DFT (r2SCAN) gives the μ-Fe7Mo6(01-12) surface a work function of 4.44 eV. DFT (r2SCAN) gives TiAlLiO4 in P4322 a volume of 9.7 Å³/atom. DFT (r2SCAN) gives wolframite-type magnesium tungsten oxide in P2/c a bulk modulus of 150 GPa. When it is measured, the bulk modulus is 160 GPa (wolframite, powder, high-pressure x-ray diffraction). HSE06+D3 predicts that InScS3 in Cmc21 has a calculated least direct gap of 2.75 eV, a density of 3.80 g/cm³ and an energy above competing phases of 50 meV/atom. r2SCAN+U gives iron(III) phosphate-II a magnetic moment of 0.00 μB/atom. the RPA on formation and cohesion (on r2SCAN's orbitals) gives defect chalcopyrite mercury gallium telluride in I-4 a cohesive energy by the RPA of 2.48 eV per atom and a formation energy by the RPA of -0.37 eV per atom. G0W0@r2SCAN gives CaZrGeO5 in P-1 a calculated excess of the least direct gap over the band gap by G0W0, before the exciton of 0.06 eV. AMSET (on r2SCAN's bands) predicts that chalcopyrite NaPN2 in I-42d has a mobility of electrons in the cell of 33.9 cm²/(V s) and a mobility of holes in the cell of 7.5 cm²/(V s).